Computed values

## SnCSi₆ (R3m, no. 160), Sb_Sn, 1 in 4
DFT-PBEsol results
density of states within about 0.4 eV of the Fermi energy: 0.182 states/eV per atom

## TaSiC₂ (P3m1, no. 156), As_C (next to 1 Si and 3 Ta), 25% As
DFT-PBEsol results
remark: doubtful
density of states within about 0.4 eV of the Fermi energy: 0.325 states/eV per atom

## CuGa₂SiN₄ (P6̄m2, no. 187), V_Si⁰, 32-atom cell
TPSS results
remark: doubtful
density of states within about 0.4 eV of the Fermi energy: 0.374 states/eV per atom

## half-Heusler NiMnSb (F-43m)
DFT (LDA) results
density of states within about 0.4 eV of the Fermi energy: 0.295 states/eV per atom
spin polarisation near the Fermi level: 72.35 %
largest single-site spin moment (m_max): 3.900 μB
expt.: ordered moment 3.85 μB (for Mn, XMCD sum rules)

## RhPt₂ (P3̄m1, no. 164), V_Rh⁰, under +1.5% of biaxial strain in the (0001) plane ({111} on the underlying cubic axes), 27-atom cell
DFT-PBE results
density of states within about 0.4 eV of the Fermi energy: 1.637 states/eV per atom

## C₂As₂Te (P3̄m1, no. 164), V_As⁰, 35-atom cell
PBE+D3(BJ) results
density of states within about 0.4 eV of the Fermi energy: 0.271 states/eV per atom

## TaVSe₈ (P422, no. 89)
DFT-PBE results
density of states within about 0.4 eV of the Fermi energy: 0.297 states/eV per atom
spin polarisation near the Fermi level: 6.32 %
largest single-site spin moment (m_max): 0.430 μB

## gold (Cmcm, no. 63), under +0.8% of biaxial strain in the (11-20) plane
MS2 results
remark: doubtful
density of states within about 0.4 eV of the Fermi energy: 0.289 states/eV per atom

## WHfS₄ (Imma, no. 74)
DFT-PBEsol results
density of states within about 0.4 eV of the Fermi energy: 0.442 states/eV per atom

## CdSn₂Te₃ (P3̄m1, no. 164)
DFT-PBE results
remark: doubtful
density of states within about 0.4 eV of the Fermi energy: 0.221 states/eV per atom

## FeCo₂Pd₅ (Pm, no. 6)
vdW-DF-cx results
density of states within about 0.4 eV of the Fermi energy: 1.000 states/eV per atom
spin polarisation near the Fermi level: -55.79 %
largest single-site spin moment (m_max): 3.057 μB

## Zr₂CN (P4/mmm, no. 123)
DFT (LDA) results
density of states within about 0.4 eV of the Fermi energy: 0.254 states/eV per atom